DFT results

* NaTl₈ (P6/mmm): DFT (r2SCAN) highest vibration at Γ, without the longitudinal shift 99 cm⁻¹, lowest optical vibration -11 cm⁻¹
* Hf₂BeSi (Amm2): DFT (r2SCAN) highest vibration at Γ, without the longitudinal shift 598 cm⁻¹, lowest optical vibration 132 cm⁻¹, root-mean-square frequency of the vibrations 318 cm⁻¹
* HgCl₂ (Pnma): r2SCAN+rVV10 highest vibration at Γ, without the longitudinal shift 373 cm⁻¹, strongest Raman line between 120 and 400 cm⁻¹ 304 cm⁻¹, scattering efficiency of the strongest Raman line between 120 and 400 cm⁻¹ 1185.0 10⁻⁹ per cm and steradian, scattering efficiency of all the Raman lines between 120 and 400 cm⁻¹, longitudinal ones aside 1776.1 10⁻⁹ per cm and steradian, share of the strongest Raman line between 120 and 400 cm⁻¹ in the spectrum's area 52 %
* HoH (P42/mmc): DFT (r2SCAN) highest vibration at Γ, without the longitudinal shift 1179 cm⁻¹, lowest optical vibration 105 cm⁻¹, frequency of H with the other atoms held 1051 cm⁻¹
* Li₂PdH₂ (I4/mmm): DFT (r2SCAN) highest vibration at Γ, without the longitudinal shift 1823 cm⁻¹, lowest optical vibration 265 cm⁻¹, frequency of H in step with its own copies 1063 cm⁻¹
* ScV2B4C (R-3m): DFT (r2SCAN) highest vibration at Γ, without the longitudinal shift 857 cm⁻¹, lowest optical vibration 210 cm⁻¹, root-mean-square frequency of the vibrations 510 cm⁻¹
* Na₅Ir₂(HF₂)F₁₀ (C2): DFT (r2SCAN) highest vibration at Γ, without the longitudinal shift 1395 cm⁻¹, frequency of the strongest infrared line 1072 cm⁻¹, share of the strongest infrared line in the strength of all 56 %, strength of the strongest infrared line 5233 km/mol per formula unit, strength per volume of all the infrared lines 36.10 km/mol per Å³
* LiCu2P2 (I4/mmm): DFT (r2SCAN) highest vibration at Γ, without the longitudinal shift 528 cm⁻¹, lowest optical vibration 96 cm⁻¹, root-mean-square frequency of the vibrations 226 cm⁻¹
* SiCH₂Br₂ (Ima2): r2SCAN+rVV10 highest vibration at Γ, without the longitudinal shift 3064 cm⁻¹, strongest Raman line between 120 and 400 cm⁻¹ 341 cm⁻¹, scattering efficiency of the strongest Raman line between 120 and 400 cm⁻¹ 184.1 10⁻⁹ per cm and steradian, scattering efficiency of all the Raman lines between 120 and 400 cm⁻¹, longitudinal ones aside 363.5 10⁻⁹ per cm and steradian, share of the strongest Raman line between 120 and 400 cm⁻¹ in the spectrum's area 23 %
* CsInS₂ (C2/c): r2SCAN+rVV10 highest vibration at Γ, without the longitudinal shift 346 cm⁻¹, strongest Raman line between 120 and 400 cm⁻¹ 319 cm⁻¹, scattering efficiency of the strongest Raman line between 120 and 400 cm⁻¹ 688.2 10⁻⁹ per cm and steradian, scattering efficiency of all the Raman lines between 120 and 400 cm⁻¹, longitudinal ones aside 1195.2 10⁻⁹ per cm and steradian, share of the strongest Raman line between 120 and 400 cm⁻¹ in the spectrum's area 46 %
* Na3CoC3O3 (P-62m): DFT (r2SCAN) highest vibration at Γ, without the longitudinal shift 1745 cm⁻¹, frequency of the strongest infrared line 1616 cm⁻¹, share of the strongest infrared line in the strength of all 85 %, strength of the strongest infrared line 7324 km/mol per formula unit, strength per volume of all the infrared lines 56.41 km/mol per Å³
* LiNb₃P₄ (R3m): DFT (r2SCAN) highest vibration at Γ, without the longitudinal shift 386 cm⁻¹, lowest optical vibration 84 cm⁻¹, root-mean-square frequency of the vibrations 249 cm⁻¹
* Li₂CuSi₂ (I4₁/amd): DFT (r2SCAN) highest vibration at Γ, without the longitudinal shift 479 cm⁻¹, lowest optical vibration 132 cm⁻¹, root-mean-square frequency of the vibrations 308 cm⁻¹
* TaVH₂ (P2/m): DFT (r2SCAN) highest vibration at Γ, without the longitudinal shift 1555 cm⁻¹, lowest optical vibration 161 cm⁻¹, frequency of H in step with its own copies 1361 cm⁻¹
* Ba₂OI₂ (Ibam): r2SCAN+rVV10 highest vibration at Γ, without the longitudinal shift 390 cm⁻¹, strongest Raman line between 120 and 400 cm⁻¹ 245 cm⁻¹, scattering efficiency of the strongest Raman line between 120 and 400 cm⁻¹ 130.1 10⁻⁹ per cm and steradian, scattering efficiency of all the Raman lines between 120 and 400 cm⁻¹, longitudinal ones aside 308.7 10⁻⁹ per cm and steradian, share of the strongest Raman line between 120 and 400 cm⁻¹ in the spectrum's area 33 %
* ZrSe2 (R-3m): r2SCAN+D4 highest vibration at Γ, without the longitudinal shift 250 cm⁻¹, frequency of the strongest Raman line 194 cm⁻¹, scattering efficiency of the strongest Raman line above 50 cm⁻¹ 7157.4 10⁻⁹ per cm and steradian, scattering efficiency of all the Raman lines above 50 cm⁻¹, longitudinal ones aside 9242.3 10⁻⁹ per cm and steradian, share of the strongest Raman line in the area of all above 50 cm⁻¹, longitudinal ones aside 77 %
* Rb₂LiNiH₆ (P3̄m1): DFT (r2SCAN) highest vibration at Γ, without the longitudinal shift 1541 cm⁻¹, lowest optical vibration 64 cm⁻¹
* K₂BeSnSb₂ (R3m): DFT (r2SCAN) highest vibration at Γ, without the longitudinal shift 462 cm⁻¹, frequency of the strongest infrared line 462 cm⁻¹, share of the strongest infrared line in the strength of all 70 %, strength of the strongest infrared line 754 km/mol per formula unit, strength per volume of all the infrared lines 5.59 km/mol per Å³
* La2Sc4Al5 (I4/mmm): DFT (r2SCAN) highest vibration at Γ, without the longitudinal shift 289 cm⁻¹, lowest optical vibration 40 cm⁻¹, frequency of La in step with its own copies 75 cm⁻¹
* Cs₂Pd₃S₄ (Fmmm): DFT (r2SCAN) highest vibration at Γ, without the longitudinal shift 355 cm⁻¹, frequency of the strongest Raman line 355 cm⁻¹, scattering efficiency of the strongest Raman line above 50 cm⁻¹ 655.1 10⁻⁹ per cm and steradian, scattering efficiency of all the Raman lines above 50 cm⁻¹, longitudinal ones aside 2186.9 10⁻⁹ per cm and steradian, share of the strongest Raman line in the area of all above 50 cm⁻¹, longitudinal ones aside 30 %
* Li₂RhSi₂ (I4/mmm): DFT (r2SCAN) highest vibration at Γ, without the longitudinal shift 547 cm⁻¹, lowest optical vibration -17 cm⁻¹
* TeO3 (R-3c): DFT (r2SCAN) highest vibration at Γ, without the longitudinal shift 847 cm⁻¹, strongest Raman line between 120 and 400 cm⁻¹ 334 cm⁻¹, scattering efficiency of the strongest Raman line between 120 and 400 cm⁻¹ 1212.9 10⁻⁹ per cm and steradian, scattering efficiency of all the Raman lines between 120 and 400 cm⁻¹, longitudinal ones aside 1242.7 10⁻⁹ per cm and steradian, share of the strongest Raman line between 120 and 400 cm⁻¹ in the spectrum's area 96 %
* Ca₃Ni₂BN₄ (P4̄m2): DFT (r2SCAN) highest vibration at Γ, without the longitudinal shift 1744 cm⁻¹, lowest optical vibration 48 cm⁻¹, root-mean-square frequency of the vibrations 529 cm⁻¹
* SrP₅ (P2₁/m): DFT (r2SCAN) highest vibration at Γ, without the longitudinal shift 500 cm⁻¹, lowest optical vibration 79 cm⁻¹, root-mean-square frequency of the vibrations 285 cm⁻¹
* LiNbWO₆ (R3): DFT (r2SCAN) highest vibration at Γ, without the longitudinal shift 977 cm⁻¹, strongest Raman line between 120 and 400 cm⁻¹ 127 cm⁻¹, scattering efficiency of the strongest Raman line between 120 and 400 cm⁻¹ 1668.6 10⁻⁹ per cm and steradian, scattering efficiency of all the Raman lines between 120 and 400 cm⁻¹, longitudinal ones aside 6511.8 10⁻⁹ per cm and steradian, share of the strongest Raman line between 120 and 400 cm⁻¹ in the spectrum's area 17 %
* Li2TaP2 (P-3m1): DFT (r2SCAN) highest vibration at Γ, without the longitudinal shift 463 cm⁻¹, lowest optical vibration 186 cm⁻¹, root-mean-square frequency of the vibrations 315 cm⁻¹
* Na₂RhH₅ (P4/mmm): DFT (r2SCAN) highest vibration at Γ, without the longitudinal shift 1913 cm⁻¹
* LaN₂ (C2/c): DFT (r2SCAN) highest vibration at Γ, without the longitudinal shift 1330 cm⁻¹, lowest optical vibration 100 cm⁻¹, root-mean-square frequency of the vibrations 490 cm⁻¹
* RbZn(SO₄)Cl (P2₁/c): DFT (r2SCAN) highest vibration at Γ, without the longitudinal shift 1242 cm⁻¹, strongest Raman line between 700 and 1400 cm⁻¹ 1004 cm⁻¹, scattering efficiency of the strongest Raman line between 700 and 1400 cm⁻¹ 36.1 10⁻⁹ per cm and steradian, scattering efficiency of all the Raman lines between 700 and 1400 cm⁻¹, longitudinal ones aside 58.8 10⁻⁹ per cm and steradian, share of the strongest Raman line between 700 and 1400 cm⁻¹ in the spectrum's area 22 %
* SeO₂ (P4₂/mbc): DFT (r2SCAN) highest vibration at Γ, without the longitudinal shift 944 cm⁻¹, strongest Raman line between 120 and 400 cm⁻¹ 246 cm⁻¹, scattering efficiency of the strongest Raman line between 120 and 400 cm⁻¹ 455.2 10⁻⁹ per cm and steradian, scattering efficiency of all the Raman lines between 120 and 400 cm⁻¹, longitudinal ones aside 1163.2 10⁻⁹ per cm and steradian, share of the strongest Raman line between 120 and 400 cm⁻¹ in the spectrum's area 16 %
* TeSeO4 (P42/m), window: 120 400: DFT (r2SCAN) highest vibration at Γ, without the longitudinal shift 907 cm⁻¹
* SbPO₄ (P2₁/m): DFT (r2SCAN) highest vibration at Γ, without the longitudinal shift 1105 cm⁻¹, strongest Raman line between 700 and 1400 cm⁻¹ 1055 cm⁻¹, scattering efficiency of the strongest Raman line between 700 and 1400 cm⁻¹ 108.4 10⁻⁹ per cm and steradian, scattering efficiency of all the Raman lines between 700 and 1400 cm⁻¹, longitudinal ones aside 125.3 10⁻⁹ per cm and steradian, share of the strongest Raman line between 700 and 1400 cm⁻¹ in the spectrum's area 13 %; vs observed: highest zone-centre phonon = 1053 cm⁻¹ (monoclinic layered, powder, 300 K, Raman scattering)